CsK2CdF5(100) surface (Immm), slab thickness = 8.7 Å by HSEsol (remark: doubtful: it includes the strain energy of another functional's geometry) -> surface energy 0.3 J/m2
LaCu2Zn2 (I4/mmm), Pt atom occupying a Cu lattice site, 1 out of 10 by DFT-PBEsol -> density of states within about 0.4 eV of the Fermi level 0.609 states/eV per atom
BaSr2CrF8 (P-1), (110) surface, 10.6 Å film by HISS -> computed band gap 5.7 eV
triclinic CaGe2O5 by DFT-HSE06 -> lattice constant a 5.450 Å, lattice constant b 5.520 Å, lattice constant c 6.905 Å; vs lab value: c = 6.862 Å (powder X-ray diffraction, on the paper's own axes)
Rb2TcBr2I4 (C2/m), (001) surface, 6.3 Å film by r2SCAN+SOC (remark: doubtful: it includes the strain energy of another functional's geometry) -> surface energy 0.1 J/m2
V12Al3Sn (Fm-3) by optB88-vdW -> density of states within about 0.4 eV of the Fermi level 1.422 states/eV per atom
ZrNbNiP (P21/m) by DFT-r2SCAN -> lattice constant a 5.148 Å, lattice constant b 3.567 Å, lattice constant c 7.214 Å, density 7.324 g/cm³, mean distance to the nearest neighbour 2.434 Å, β of the conventional cell 110.4 °
Na2ZnSn2S6 (Fdd2), Li substituting for Na, 1 in 8 by DFT-PBEsol -> substitution energy 0.1 eV
PtCu3 (Pm-3m), Pb substituting for Pt, 1 in 8 by HSE12s -> density of states within about 0.4 eV of the Fermi level 0.188 states/eV per atom
Ba9Ga4(001) surface (I4/m), slab thickness = 8.4 Å by optB88-vdW -> work function 2.5 eV
BaSO4 (barium sulfate) (Pnma), (100) face, slab thickness = 4.4 Å by DFT-r2SCAN -> ionization energy 6.9 eV
Y2PbTe4(001) surface (C2/m), slab thickness = 13.6 Å by BEEF-vdW -> electron affinity 5.1 eV
BaAl2Ge2(101) surface (I4/mmm), slab thickness = 8.1 Å by DFT (LDA) (remark: doubtful) -> work function 3.9 eV
Sc6Si2C (Fm-3m), W atom occupying a Sc lattice site, 1 out of 24 by TM -> density of states within about 0.4 eV of the Fermi level 0.864 states/eV per atom
RhCo2Al4 (R-3m) by DFT-PBEsol -> elastic constant C33 281.5 GPa, elastic constant C44 78.66 GPa, Poisson's ratio (Hill average) 0.264, longitudinal speed of sound in a polycrystal 6.903 km/s, transverse speed of sound in a polycrystal 3.908 km/s, elastic Debye temperature 547.0 K
ordered In0.2Al0.8P0.8As0.2 (Imm2) by DFT-PBEsol -> transverse speed of sound in a polycrystal 3.563 km/s, elastic Debye temperature 423.0 K